Calculated properties

MACE-MPA-0 (machine-learned potential) predicts that Mn2CoSn (space group F-43m, No. 216) (+1% biaxial strain parallel to (111)) (remark: without LO-TO splitting) has a top zone-centre optical mode of 204 cm⁻¹.
DFT-HSE06 predicts that GaPOS3 (space group P1, No. 1) has a calculated VBM–CBM gap of 4.17 eV.
WC predicts that B1 MgS has a mean atomic volume of 17.4 Å^3/atom. When it is measured, the volume is 17.61 Å³/atom (diffraction).
rVV10 gives SmYO2Br2 (space group Imma, No. 74) a magnetic moment of 0.83 μB/atom.
DFT-r2SCAN predicts that wurtzite AlP has a Voigt–Reuss–Hill shear modulus of 50.66 GPa, a VRH Young's modulus of 128.2 GPa, a C11 of 165.6 GPa, a C12 of 61.77 GPa, a C13 of 43.98 GPa and a C33 of 188.3 GPa.
SevenNet-l3i5 (machine-learned potential) gives FeIr3 (space group P2/m, No. 10) a ΔE_f of 0.00 eV per atom.
TPSS predicts that HfSH2 (space group Pmn2_1, No. 31) (cell parameters taken from HfSeH2) has a calculated smallest valence-to-conduction band gap at the same k-point of 0.627 eV.
SevenNet-l3i5 (machine-learned potential) predicts that PdCu2Al3 (space group P4/mmm, No. 123) has a ΔE_f of -0.43 eV per atom.
RS-DDH gives HgPtCl6 (space group C2/m, No. 12) (uniaxially strained by +3% along [001]) a calculated VBM–CBM gap of 3.16 eV.
HSE12s gives MoIr5 (space group Cmmm, No. 65) (external pressure of 8 GPa) a calculated VBM–CBM gap of 0.00 eV.
PET-OMat-S (machine-learned potential) gives Ga5Al3P8 (space group P3m1, No. 156) a K_0 of 79 GPa.
HISS gives Si2Se3S (space group Fmm2, No. 42) (remark: doubtful: it relaxed to a cell whose proportions differ from the given one's by over 8%) an average DOS within approximately ±0.2 eV of the Fermi level of 0.057 states/eV per atom.
DFT-HSE06 gives Ge5C3 (space group Cm, No. 8) a ΔE_f of 0.67 eV per atom.
DFT-r2SCAN gives BaSnO3 (space group R-3c) (remark: doubtful: this method may have relaxed the cell to another structure than the given one; without LO-TO splitting) a top zone-centre optical mode of 615 cm⁻¹. In experiments on BaSnO3 (cubic perovskite, Pm-3m), the highest zone-centre phonon is 723 cm⁻¹ (single crystal, LO3 mode, flux-grown, far-IR spectroscopy).
PET-OMat-S (machine-learned potential) gives ZrPtRuZn (space group F-43m, No. 216) a ΔE_f of -0.63 eV per atom.
DFT-PBEsol gives GaZn5 (space group P-3m1, No. 164) an average DOS within approximately ±0.2 eV of the Fermi level of 0.263 states/eV per atom, a directionally averaged bare plasma frequency of 10.92 eV, an intraband plasma frequency ω_p (E ∥ ab) of 11.42 eV, an intraband plasma frequency ω_p (E ∥ c) of 9.843 eV, a ρ_0λ averaged over transport directions of 6.330 10⁻¹⁶ Ω m² and a basal-plane resistivity scaling figure of merit (ρ_0λ) of 5.870 10⁻¹⁶ Ω m².